Crystal & Space group & System & Theory & Remark & Result & experiment \\
\hline
NbAl & Cm & - & r2SCAN+rVV10 & - & near-Fermi-level density of states (DOS, window half-width ≈ 0.2 eV) 0.536 states/eV per atom & - \\
Ag2CuRu & P4mm, #99 & - & r²SCAN & - & transverse acoustic velocity vT in polycrystalline form 2.007 km/s; Debye temperature from elastic wave velocities 274.3 K & - \\
LiK2AlCl6 & Fm-3m & - & GGA-PBEsol & - & lowest optical phonon frequency at Γ (imaginary shown as negative) -43.20 cm^-1; ⟨ε∞⟩ 2.939; static refractive index n(0) averaged over directions 1.714; birefringence n∥ − n⊥ relative to the optic axis 0.000 & - \\
ScAlN2 & P-3m1, #164 & - & GGA-PBEsol & - & average volume per atom 9.8 A^3/atom & - \\
W2NbC2Si & Cm, #8 & - & BEEF-vdW & - & near-Fermi-level density of states (DOS, window half-width ≈ 0.2 eV) 0.527 states/eV per atom & - \\
ScNbCo4 & F-43m, #216 & +2% biaxial strain in the (110) plane, other dimensions held & PET-OMat-S (machine-learned potential) & - & lowest optical phonon frequency at Γ (imaginary shown as negative) 99.21 cm^-1 & - \\
Sc2PN & P4/mmm, #123 & at 3 GPa & MS-PBEl & - & near-Fermi-level density of states (DOS, window half-width ≈ 0.2 eV) 0.063 states/eV per atom & - \\
RhAsSe & P213, #198 & - & evGW0@PBEsol & - & calculated band gap Eg 1.55 eV & - \\
RhIr2 & I4/mmm & - & HSEsol & - & near-Fermi-level density of states (DOS, window half-width ≈ 0.2 eV) 0.718 states/eV per atom; mean Fermi velocity ⟨vF⟩ 7.828 10⁵ m/s & - \\
Y2BiSbTe6 & Pm, #6 & - & WC & doubtful: it includes the strain energy of another functional's geometry & formation energy per atom -0.73 eV per atom & - \\
ZrMoS3Te & P3m1, #156 & - & HSE06+D3(BJ) & - & formation energy per atom -1.03 eV per atom & - \\
PtZnAg2 & P4mm, #99 & - & r²SCAN & - & crystal density 12.54 g/cm³; ⟨dNN⟩ 2.704 Å; a-axis length 2.896 Å; c 7.522 Å; average distance from the Zn site to its 12 nearest neighbors 2.750 Å & - \\
La4Y2SnSiC2 & I4/mmm, #139 & - & LAK & - & average volume per atom 27.1 A^3/atom & - \\
AgAlSe2 & P42/m & - & evGW@r2SCAN & - & calculated minimum direct band gap 4.822 eV & AgAlSe2 (I-42d): band gap = 2.55 eV \\
infinite-layer CaCuO2 & - & - & MS-PBEl & - & average volume per atom 12.1 A^3/atom & - \\
TaWMo2 & C2/m, #12 & - & GGA-PBEsol & - & Poisson's ratio from the Hill-averaged bulk and shear moduli 0.307; polycrystalline P-wave velocity 5.472 km/s; transverse acoustic velocity vT in polycrystalline form 2.886 km/s; Debye temperature from elastic wave velocities 382.0 K & - \\
ferric oxide & R-3c, #167 & - & r2SCAN+SOC & doubtful: the result may owe much to the strain of another method's geometry & near-Fermi-level density of states (DOS, window half-width ≈ 0.2 eV) 0.636 states/eV per atom; maximum site-projected spin moment 3.583 μ_B & ordered moment = 5 μB (α, corundum, for Fe, approximate, neutron diffraction) \\
delafossite silver aluminate & R-3m, #166 & at 3 GPa & r2SCAN+rVV10 & - & calculated band gap Eg 1.92 eV & AgAlO2 (3-layer polytype, R-3m) at ambient pressure: band gap = 3.2 eV (powder, diffuse reflectance) \\
W2Ru2CN & Imm2, #44 & - & GGA-PBEsol & - & formation energy per atom 0.11 eV per atom & - \\
Si2GeSn & P3m1, #156 & at 0.5 GPa & PET-OMat-S (machine-learned potential) & - & average volume per atom 24.5 A^3/atom & - \\
Mg3TaNb2Pt6 & Cmmm, #65 & - & GGA-PBEsol & - & polycrystalline P-wave velocity 4.671 km/s; transverse acoustic velocity vT in polycrystalline form 2.649 km/s; Debye temperature from elastic wave velocities 350.6 K & - \\
α-rhombohedral boron & - & +1.2% biaxial strain in the (0001) plane & r²SCAN & - & average volume per atom 7.4 A^3/atom & unstrained B (R-3m): volume = 7.32 Å³/atom (diffraction) \\
Sr3GeO5 & P-43m & at 15 GPa & M11-L & - & calculated band gap Eg 3.10 eV & - \\
In3AlSb4 & Amm2, #38 & - & HSE & - & calculated band gap Eg 0.69 eV & - \\